1. IrSi (space group P2_13), +1% uniaxial strain along [001], other dimensions held: PBEsol minimum optical phonon frequency ω_min at the Γ point (imaginary modes negative) 111.9 cm⁻¹
2. GeSSe (space group P3m1): LDA Hill-averaged shear modulus GH 20.91 GPa, Hill-averaged Young's modulus 54.35 GPa, elastic constant C11 127.7 GPa, elastic constant C12 59.05 GPa, elastic constant C13 23.34 GPa, elastic constant C33 36.61 GPa
3. rock-salt ScN (space group Fm-3m), +2.4% uniaxial strain along [110]: SCAN calculated energy gap 0.25 eV [lab value: unstrained ScN (Fm-3m): band gap 0.9 eV]
4. W5Nb2 (space group C2/m), +2% uniaxial strain along [100]: r²SCAN mean atomic volume 16.4 Å³ per atom
5. Sn2SSe3 (space group Pm): PET-OMAD-S+D3(BJ) (machine-learned potential) mean atomic volume 22.8 Å³ per atom
6. rock-salt LuS (space group Fm-3m): PET-OMAD-S (machine-learned potential) bulk modulus K 117 GPa
7. Ga4TeSe2S (space group P3m1), P3m1 order with 12% unlike pairs: MACE-MPA-0+D3(BJ) (machine-learned potential) enthalpy of formation -0.53 eV/atom
8. cubic perovskite HfPbO3: revPBE average electron effective mass 0.28 m0
9. δ-Ni2Al3: BLYP (remark: doubtful: it includes the strain energy of another functional's geometry) enthalpy of formation -0.64 eV/atom [lab value: formation enthalpy -67.5 kcal/mol (298 K)]
10. high-temperature tetragonal NbPO5, started as P4/nmm: MACE-MPA-0+D3(BJ) (machine-learned potential) mean atomic volume 12.5 Å³ per atom [lab value: NbPO5 (P4/n): volume 11.97 Å³/atom (diffraction)]
11. Nb5TaP6 (space group Imm2), -1.2% biaxial strain in the (010) plane: PET-OMAD-S (machine-learned potential) mean atomic volume 15.4 Å³ per atom
12. SbB3N4 (space group P-6m2), on the lattice of AlB3N4: GFN1-xTB (tight binding) (remark: doubtful: it relaxed to a cell whose proportions differ from the given one's by over 8%) density of electronic states g(E) within roughly 0.2 eV on either side of the Fermi level 0.129 states/eV per atom
13. B2 ZnAu: BLYP (remark: without LO-TO splitting) highest optical phonon frequency at Γ 92 cm⁻¹
14. NbTaSe5 (space group Amm2): SevenNet-l3i5 (machine-learned potential) mean atomic volume 29.3 Å³ per atom
15. PTaO4 (space group Cmmm): SevenNet-0 (machine-learned potential) bulk modulus K 280 GPa
16. TiCaSc2O6 (space group R3): PBE mh* (harmonic average over directions) 2.009 m0
17. AlIn2NP2 (space group P3m1), at 4.5 GPa: r2SCAN+rVV10 mean atomic volume 19.2 Å³ per atom
18. ZrSi2O6 (space group C2), +2.4% uniaxial strain along [010]: PBEsol strain energy 0.962 meV per atom, stress along the uniaxial loading direction (positive for tension) 1.050 GPa
19. SnGeSe4 (space group P-42_1m): PBE enthalpy of formation 0.01 eV/atom
20. rock-salt SnSe (space group Fm-3m): rev-vdW-DF2 mass density 5.998 g cm⁻³, avg. NN distance rNN 3.013 Å, length of lattice vector a 6.027 Å, average nearest-neighbor distance at the 3-coordinate Se site 3.013 Å [lab value: a = 6.02 Å (halite, 298 K); SnSe (orthorhombic, Pnma): density 6.18 g/cm³]
21. Al8CuAg3 (space group C222): PBE+D3(BJ) (remark: doubtful) density of electronic states g(E) within roughly 0.4 eV on either side of the Fermi level 0.314 states/eV per atom
22. beta-Si3N4, started as P63/m: AM05 (remark: doubtful: it includes the strain energy of another functional's geometry) enthalpy of formation -1.15 eV/atom [lab value: formation enthalpy -828 kJ/mol (powder, 298.15 K, fluorine combustion calorimetry)]
23. GeNiSi (space group F-43m): PBE enthalpy of formation -0.22 eV/atom
24. Ga4PSb3 (space group Amm2): PW91 (remark: doubtful: it includes the strain energy of another functional's geometry) enthalpy of formation -0.19 eV/atom
25. Ni2SrBa3O6 (space group Cc): r²SCAN largest atomic spin magnetic moment 1.540 μB
26. YScBN3 (space group I4mm): PBEsol density of electronic states g(E) within roughly 0.2 eV on either side of the Fermi level 0.045 states/eV per atom
27. W2MoSi6 (space group C222), +4.5% uniaxial strain along [100]: PBEsol strain energy 29.53 meV per atom, stress along the uniaxial loading direction (positive for tension) 15.10 GPa
28. In2GaN2As (space group Imm2): PET-OMAD-S+D3(BJ) (machine-learned potential) Hill-averaged shear modulus GH 43.02 GPa, Hill-averaged Young's modulus 114.2 GPa, polycrystalline Poisson's ratio ν (Hill average) 0.328, empirically estimated Vickers hardness 6.497 GPa, aggregate compressional wave velocity VP 5.064 km s⁻¹, aggregate shear-wave velocity VS 2.564 km s⁻¹
29. rutile NiF2 (space group P4_2/mnm), +0.8% biaxial strain in the (001) plane: PBEsol average electron effective mass 2.13 m0
30. TiReS4, sheet, +1.5% biaxial strain in its plane: PBEsol+SOC density of electronic states g(E) within roughly 0.2 eV on either side of the Fermi level 0.289 states/eV per atom
31. ReSeTe, free-standing 2D crystal: PBE density of electronic states g(E) within roughly 0.2 eV on either side of the Fermi level 0.791 states/eV per atom
32. Ta3HfC2O2 (space group P3m1): MACE-MPA-0 (machine-learned potential) (remark: without LO-TO splitting) highest optical phonon frequency at Γ 425 cm⁻¹